DFT results

Hf2TiNbN4 in Cmmm, No. 65, (001) biaxial strain, ε = +1% by DFT (PBEsol) => atomic volume 10.8 Å^3/atom
tetragonal SrZrO3 by WC (remark: doubtful: it includes the strain energy of another functional's geometry) => energy difference ΔE with respect to the Pm-3m phase -40.96 meV per atom
Pb2FeNbO6 in P4/mmm by DFT (LDA) => calculated bandgap 0.00 eV; vs experiment: PbFe0.5Nb0.5O3 (perovskite, Cm): band gap 2.55 eV (powder, UV-Vis spectroscopy)
InAlAsBi in Pmm2, No. 25 by PET-OMat-S (machine-learned potential) (remark: without LO-TO splitting) => top zone-centre optical mode 293 cm^-1
Cs2S in P63/mmc, No. 194 by GW (G₀W₀@LDA) => calculated bandgap 3.80 eV
RuCoAl2 in P21, No. 4, (100) biaxial strain, ε = +1.5% by DFT (PBEsol) => electronic density of states near the Fermi level (within about 0.2 eV) 0.800 states/eV per atom
Zr4AlIn in P-6m2, No. 187 by DFT (PBEsol) => atomic volume 20.8 Å^3/atom
LaNaOS in P4/nmm, No. 129 by hybrid DFT (HSE06) => calculated minimum vertical band gap 4.157 eV
NaGe2N3 in Cmc21, No. 36, uniaxial ε_[010] = -2.25%, ε_⊥ = 0 by HSE06@PBE => calculated bandgap 3.82 eV
Sc2Co7B3 in P6/mmm, No. 191 by DFT (PBE) => magnetic moment per atom 0.31 μB per atom
Hf2GeO6 in Immm, No. 71 by DFT (PBE) => theoretical density 9.273 g/cm3, mean nearest-neighbour distance 2.138 Å, lattice constant a 3.520 Å, unit-cell parameter b 5.012 Å, cell parameter along the c axis 10.67 Å, mean Ge-site bond distance (CN = 8) 2.128 Å
SiGe in P-6m2, No. 187, -2% uniaxial deformation along [11-20] by DFT (PBEsol) => atomic volume 21.0 Å^3/atom
2H-Ag by r²SCAN+D3(BJ) => electronic density of states near the Fermi level (within about 0.2 eV) 0.277 states/eV per atom, average band velocity magnitude at E_F 13.77 10⁵ m/s
Rb2TeI6 in Fm-3m by DFT (r2SCAN) => enthalpy of formation -1.05 eV per atom
Zintl phase NaIn by DFT (PBE) => electronic density of states near the Fermi level (within about 0.2 eV) 0.267 states/eV per atom, average band velocity magnitude at E_F 7.369 10⁵ m/s, direction-averaged ω_p 3.812 eV, directionally averaged resistivity–mean free path product 27.08 10⁻¹⁶ Ω m²
HfTaSnS6 in P3m1, at 1 GPa by PBE+SOC => electronic density of states near the Fermi level (within about 0.2 eV) 0.250 states/eV per atom